Calculated properties

Compound; Space group; Case; Method; Remark; Result; expt.
monoclinic PbCd2S3; C2/c; in the PbCd2Se3 lattice; HSE; -; calculated bandgap energy 1.36 eV; -
Heusler FeCo2Ge; -; -1% equibiaxial strain in (110); PBEsol+DMFT; -; "largest screened d-shell local moment in the paramagnetic phase 2.550 μ_B; highest instantaneous on-site magnetic moment of the d electrons 2.743 μ_B"; -
tetragonal SrMoFeP2; I-4m2; up-up-down magnetic order; DFT-LDA; -; "N(E) within ~0.4 eV of EF 0.800 states/eV per atom; degree of spin polarisation around EF -7.40 %; largest atomic spin magnetic moment 1.325 μ_B"; -
orthorhombic Cr2OTeCl2; Pmmn; under an applied pressure of 1 GPa; MS-B86bl; -; net magnetization 1.08 μ_B/atom; -
A15 Mo3Ge; -; -; PBEsol+SOC; doubtful; N(E) within ~0.2 eV of EF 0.439 states/eV per atom; -
2H-CuAlO2; P63/mmc; -; PET-MAD-S 1.6 (machine-learned potential); -; average volume per atom 9.9 Å^3/atom; volume 9.99 Å³/atom (diffraction)
tetragonal Pb4HgSeTe4; I4/mmm; -; GGA-PBEsol; -; average volume per atom 31.7 Å^3/atom; -
orthorhombic CrPd2; Fmmm; -; DFT-LDA; -; "N(E) within ~0.4 eV of EF 0.911 states/eV per atom; largest atomic spin magnetic moment 2.159 μ_B"; -
L12 PtCu3; -; -; LDA (VWN); -; N(E) within ~0.2 eV of EF 0.474 states/eV per atom; -
tetragonal Zr4CrFe3; P4/mmm; -; PET-OMat-S (machine-learned potential); without LO-TO splitting; highest optical phonon frequency at Γ 256 1/cm; -
triclinic ordered NaAlAs0.75P0.25; P1; -; GGA-PBEsol; -; electron band mass 0.32 m_0; -
rhombohedral Ta3WB3; R3m; under an applied pressure of 12 GPa; MGGAC; -; N(E) within ~0.2 eV of EF 0.367 states/eV per atom; -
tetragonal Cu2MgGeTe4; I-4; -; MACE-MPA-0+D3(BJ) (machine-learned potential); without LO-TO splitting; highest optical phonon frequency at Γ 250 1/cm; -
tetragonal MnFe3Ga4; P4/mmm; -; vdW-DF-cx+SOC; -; net magnetization 0.44 μ_B/atom; -
rhombohedral Ge2C3; R3m; under an applied pressure of 2 GPa; WC; -; N(E) within ~0.2 eV of EF 0.141 states/eV per atom; -
triclinic C7H11NO5; P-1; -1% strain applied along the [010] axis; r²SCAN+D3(BJ); -; "largest C–ligand distance in the first coordination shell 1.400 Å; average transverse strain 0.392 %"; -
monoclinic ordered Ca3As1.5P0.5; Cm; -; GGA-PBEsol; -; directionally averaged hole effective mass (harmonic mean) 0.356 m_0; -
tetragonal TiIr4Al3; P4/mmm; -; mBEEF; -; N(E) within ~0.2 eV of EF 0.200 states/eV per atom; -
tetragonal Mg2RuCu; P4/mmm; +2% equibiaxial strain in (110); HSE; -; calculated bandgap energy 0.00 eV; -
Fe4Ni2InGa; P-4m2; -; GGA-PBEsol; -; "N(E) within ~0.2 eV of EF 0.584 states/eV per atom; degree of spin polarisation around EF -16.68 %; largest atomic spin magnetic moment 2.665 μ_B"; -
GeS2; P42/nmc; -; B3PW91; -; calculated bandgap energy 2.37 eV; GeS2 (phase not stated): band gap 3.4 eV
tetragonal ordered Ge0.9Sn0.1; I-4; -; optPBE-vdW; -; calculated bandgap energy 0.00 eV; Ge0.9Sn0.1 (alloy, Fd-3m): smallest direct gap 0.53 eV (film, 59 nm, 82 K, photovoltage spectroscopy)
trigonal Sr2SeI2; P-3m1; -; MVS; -; electron band mass 0.56 m_0; -
cubic Au7Al; Fm-3m; -; PET-OMat-S (machine-learned potential); -; formation energy per atom -0.11 eV atom⁻¹; -